With DFT-r2SCAN, we obtain for Ca2LaMg3 in P4/mmm an energy of formation of -0.1 eV per atom.
Calculations on Mn2Ni3Rh3 in Pmmm with DFT-r2SCAN yield a states at the Fermi level of 0.85 per eV per atom.
With r2SCAN+rVV10, we obtain for Sr3Pm2UP6 in C2/m a nearest neighbours (U–P) of 2.70 Å, a nearest neighbours (Pm–P) of 2.91 Å and a nearest neighbours (Sr–P) of 3.04 Å.
With r2SCAN+U, we obtain for Ba3TiMo2O9 in C2 a field gradient Vzz (Ti) of 0.74 ×10²¹ V/m², a field gradient's asymmetry (Ti) of 0.04, a quadrupole coupling size (Ti) of 4.45 MHz, a highest NQR line (Ti) of 0.953 MHz, a field gradient Vzz (Mo) of -6.95 ×10²¹ V/m² and a field gradient's asymmetry (Mo) of 0.47.
Calculations on magnesium monoxide (MgO) in Pm-3m with r2SCAN + spin-orbit coupling yield a valence spin splitting of 0.00 meV, a valence spin splitting coefficient α of 0.00 eV Å, a conduction spin splitting of 0.00 meV and a conduction spin splitting coefficient α of 0.00 eV Å.
Calculations on Mg5NiAg2 in Pbam with DFT-r2SCAN yield a nearest neighbours (Mg–Ni) of 2.62 Å and a nearest neighbours (Mg–Ag) of 2.82 Å.
Calculations on YPtAu in Cmcm with DFT-r2SCAN yield an electrons per atom (filled shells, Y 4d) of 2.0, a band centre from the Fermi level (filled shells, Y 4d) of -3.00 eV, an electrons per atom (filled shells, Pt 5d) of 9.1, a band centre from the Fermi level (filled shells, Pt 5d) of -3.21 eV, an electrons per atom (filled shells, Au 5d) of 9.7 and a band centre from the Fermi level (filled shells, Au 5d) of -4.36 eV.
With DFT-r2SCAN, we obtain for Sr4Ni in Pm-3m an electrons per atom (filled shells, Ni 3d) of 9.2 and a band centre from the Fermi level (filled shells, Ni 3d) of -1.23 eV.
Calculations on LaRhIr2Al4 in R-3m with DFT-r2SCAN yield an interband ε2 (0.5 eV) of 37, an interband ε2 (0.75 eV) of 40, an interband ε2 (1 eV) of 33, an interband ε2 (1.25 eV) of 26, an interband ε2 (1.5 eV) of 19 and an interband ε2 (2 eV) of 15.
With r2SCAN+rVV10, we obtain for Al2Te5 in C2/m an elastic constant (C44) of 20.1 GPa, an elastic constant (C55) of 11.6 GPa, an elastic constant (C66) of 10.8 GPa, an elastic constant (C15) of 0.4 GPa, an elastic constant (C25) of -3.1 GPa and an elastic constant (C35) of 5.4 GPa.
With DFT-r2SCAN, we obtain for Sr2PdCu3Sn4 in P-4m2 a quadrupole coupling size (Pd) of 31.5 MHz and a highest NQR line (Pd) of 9.46 MHz.
Calculations on H4N2SO2 in Fdd2 with r2SCAN+rVV10 yield an electron density of states mass of 0.53 m_e, an effective density of conduction states at 300 K of 9.6e+18 per cm³, a distance to the next conduction band of 1.36 eV, a hole mass of 4.5 m_e, a hole density of states mass of 9.1 m_e and an effective density of valence states at 300 K of 6.9e+20 per cm³.
With r2SCAN+rVV10, we obtain for SrGdCuTe2S in Cmcm an energy above hull of 27 meV/atom, a cohesive energy of 4.64 eV/atom, a density of 6.25 g/cm³ and a formation energy with spin-orbit coupling of -1.564 eV/atom.
With r2SCAN+U, we obtain for FeAlCrO4 in C2/c a hole mass (at 11° from a) of 4.2 m_e, a hole mass (at 11° from the normal to the ab plane) of 7.5 m_e and a hole mass (along b) of 15 m_e.
Calculations on AgZn4Ga in C2/c with DFT-r2SCAN yield a unscreened plasma energy of free electrons of 6.89 eV, a least unscreened plasma energy over polarisations of 6.31 eV, a lowest plasmon of 11.94 eV, a plasmonic quality −ε1/ε2 at 633 nm of 0.95, a sunlight absorbed by an opaque piece of 19 % and a daylight through a 10 nm film of 10 %.
Calculations on La6Ge3TeSe2 in C2/m with r2SCAN+rVV10 yield a nearest neighbours (La–Ge) of 3.03 Å, a nearest neighbours (La–Se) of 3.16 Å and a nearest neighbours (La–Te) of 3.24 Å.
With DFT-r2SCAN, we obtain for Ba4AgZn3 in Pmm2 a mean Bader charge (Ba) of 1.01 e, a mean Bader charge (Ag) of -1.19 e and a mean Bader charge (Zn) of -0.95 e.
Calculations on Li2BaSnS4 in I-42m with DFT-HSE06 yield a computed least direct gap of 3.58 eV, a computed band gap with spin-orbit coupling of 3.59 eV and a computed least direct gap with spin-orbit coupling of 3.59 eV. Experiment gives it a band gap of 3.07 eV (powder) and a band gap of 3.07 eV (tetragonal).
With DFT-r2SCAN, we obtain for Ca8RhAu2 in C2/m a volume of 29 Å³ per atom.
With DFT-r2SCAN, we obtain for Ti5MoRh4 in P4/mmm a mean interband ε2 from 800 to 2500 nm of 41.
Calculations on RbTaSiS5 in P-1 with r2SCAN+rVV10 yield a bulk over shear modulus of 1.59, a longitudinal sound speed of 3.48 km/s, a transverse sound speed of 2.03 km/s, a mean sound speed of 2.26 km/s, a Debye temperature of 232 K and a minimum lattice thermal conductivity of 0.50 W/(m K).
With DFT-r2SCAN, we obtain for TiVFe2 in Fm-3m a net moment of 0.3 μB per atom.
With r2SCAN+U, we obtain for Cs3Pu4Br12 in Im-3 a volume of 43 Å³ per atom.
Calculations on Na3Eu3AlP4 in P63mc with DFT-r2SCAN yield an electrons per atom (filled shells, Eu 5d) of 1.5, an electrons per atom (filled shells, Eu 4f) of 6.9, a band centre from the Fermi level (filled shells, Eu 4f) of -0.32 eV, an electrons per atom (filled shells, Al 3p) of 1.8, an electrons per atom (filled shells, P 3p) of 4.1 and a band centre from the Fermi level (filled shells, P 3p) of -2.79 eV.